Computed values

Within r²SCAN, BeSiO<sub>3</sub> (Aem2) (gap: G0W0, wavelength: 160, thickness: 500) is found to have a calculated E<sub>P</sub> at the smallest direct gap of 0.00 eV.

MgBe<sub>2</sub>P<sub>2</sub> (P-3m1) was studied in r²SCAN, where its formation energy from the elements equals -0.58 eV/atom.

ordered Cs<sub>0.5</sub>Rb<sub>0.5</sub>Au (Amm2) was studied in r²SCAN, where its formation energy from the elements equals -0.34 eV/atom.

HoOCl (Pmmn) was studied in r2SCAN+rVV10 (remark: 4f moments left out), where its net magnetization equals 0.00 μB per atom.

Within r²SCAN, Th<sub>13</sub>Co<sub>8</sub>Au<sub>6</sub>Sn<sub>13</sub> (R3) is found to have a calculated minimum direct band gap of 0.46 eV.

Within r2SCAN+rVV10, Na<sub>4</sub>HgAs<sub>2</sub> (Immm) is found to have a cell volume per atom of 29.9 Å³ per atom.

Within r2SCAN+U+rVV10, Mn(OH)<sub>3</sub> (P2<sub>1</sub>2<sub>1</sub>2<sub>1</sub>) is found to have a max. atomic moment of 3.38 μB, a magnetization of 0.88 T and an energy advantage of parallel spin alignment over the best alternative arrangement of 4 meV per magnetic atom.

FeF<sub>4</sub> (P2<sub>1</sub>/c) (element: Li) was studied in r²SCAN, where its average binding energy of interstitial Li equals 5.86 eV/atom, its average lithium insertion voltage equals 5.86 V, its volume increase of the Li-filled structure relative to the unfilled host equals 4.3 %, its number of Li atoms inserted per formula unit equals 1 and its energy above competing phases after full Li insertion equals 1 meV atom⁻¹.

Within r²SCAN, NaCuI<sub>2</sub> (I-42d) is found to have a density of 4.09 g/cm3, an energy above the lowest-energy combination of other phases of 68 meV atom⁻¹ and a cohesion energy of 2.65 eV/atom.

NaMnF<sub>4</sub> (P2<sub>1</sub>/c) was studied in r2SCAN+rVV10, where its calculated electronic band gap equals 1.52 eV.

Within r²SCAN, ScNiAs (F-43m) is found to have a net magnetization of 0.00 μB per atom.

Within GGA-PBE, Ga<sub>2</sub>SeS<sub>2</sub> (Imm2) is found to have a cell volume per atom of 23.9 Å³ per atom.

matlockite-type CaIF was studied in HSE06+D3, where its formation energy from the elements equals -3.01 eV/atom.

Within r2SCAN+U, Mn3O4F (C2/c) is found to have a max. atomic moment of 3.34 μB, a magnetization of 0.00 T and an energy advantage of parallel spin alignment over the best alternative arrangement of -17 meV per magnetic atom.

Within r2SCAN+U+rVV10, KFeO<sub>2</sub> (I-42d) is found to have a formation energy from the elements of -1.79 eV/atom. As measured, KFeO2 (Pbca) has a formation enthalpy of -691 kJ/mol (298 K, thermochemical tables).

Na<sub>2</sub>B<sub>3</sub>O (I4/mmm) was studied in HSE, where its Heyd–Scuseria–Ernzerhof (HSE06) bulk modulus B equals 103 GPa, its HSE06 shear modulus G equals 58 GPa and its HSE06 Young's modulus equals 145 GPa.

LaAsO<sub>4</sub> (I4<sub>1</sub>/amd) was studied in PBEsol, at 300 K with vibrations, where its vibrationally corrected PBEsol equilibrium volume at 300 K equals 14.90 Å³ per atom.

KTa<sub>2</sub>O<sub>4</sub>Cl<sub>2</sub>F (I4/mmm) was studied in r2SCAN+rVV10, where its cell volume per atom equals 17.1 Å³ per atom.

Li<sub>2</sub>SiO<sub>3</sub> (C2/m) (gap: HSE06, wavelength: 157, thickness: 500) was studied in r2SCAN with independent particles and HSE06's gap, where absorption reaches 1 per μm (remark: by direct transitions alone, 0.29 eV above the indirect gap), where its threshold energy hν for an absorption coefficient of 1 per micron equals 9.20 eV.

SrTh<sub>2</sub>GeSe<sub>3</sub> (Cc) was studied in r2SCAN+rVV10, where its compression modulus equals 71 GPa.

Within GGA-PBE, Th<sub>2</sub>OsTe<sub>2</sub> (P-3m1) is found to have a formation energy from the elements of -0.67 eV/atom.

SrHf(BO<sub>3</sub>)<sub>2</sub> (R-3c) was studied in r²SCAN, where its cell volume per atom equals 12.2 Å³ per atom.

Sr<sub>2</sub>ZnWO<sub>6</sub> (P2<sub>1</sub>/c) was studied in r²SCAN, where its cell volume per atom equals 12.5 Å³ per atom. Experimentally, Sr2ZnWO6 (P21/c) has a volume of 12.52 Å³/atom (diffraction).

Within r²SCAN, SnBi<sub>2</sub> (R-3m) is found to have a cell volume per atom of 38.0 Å³ per atom.

Ni<sub>3</sub>Sb<sub>2</sub>Te<sub>2</sub> (Cm) was studied in r²SCAN, where its cell volume per atom equals 19.8 Å³ per atom.

CuTi3S6 (R-3) was studied in r²SCAN, where its formation energy from the elements equals -1.37 eV/atom.

Within r²SCAN, Li<sub>3</sub>Fe<sub>3</sub>Te<sub>2</sub>O<sub>12</sub> (P1) is found to have a cell volume per atom of 10.6 Å³ per atom.

Within r²SCAN, HfTi<sub>2</sub>Cr<sub>3</sub>Ge<sub>3</sub> (Amm2) is found to have a density of 7.67 g/cm3, an energy above the lowest-energy combination of other phases of 36 meV atom⁻¹, a cohesion energy of 4.65 eV/atom and a D(E<sub>F</sub>) of 0.42 per eV per atom.

Within r2SCAN+U+rVV10, Co<sub>2</sub>TiCl<sub>7</sub> (P2/c) is found to have a density of 2.68 g/cm3 and an energy above the lowest-energy combination of other phases of 38 meV atom⁻¹.

TlBe<sub>2</sub>(BO<sub>3</sub>)F<sub>2</sub> (R32) was studied in r2SCAN+rVV10, where its net magnetization equals 0.00 μB per atom.

Within GGA-PBE, TiCrAl (Imma) is found to have a cell volume per atom of 14.7 Å³ per atom.

Within r²SCAN, SrMgTiO<sub>4</sub> (Cmc2<sub>1</sub>) is found to have a density of 4.63 g/cm3, an energy above the lowest-energy combination of other phases of 163 meV atom⁻¹ and a cohesion energy of 5.95 eV/atom.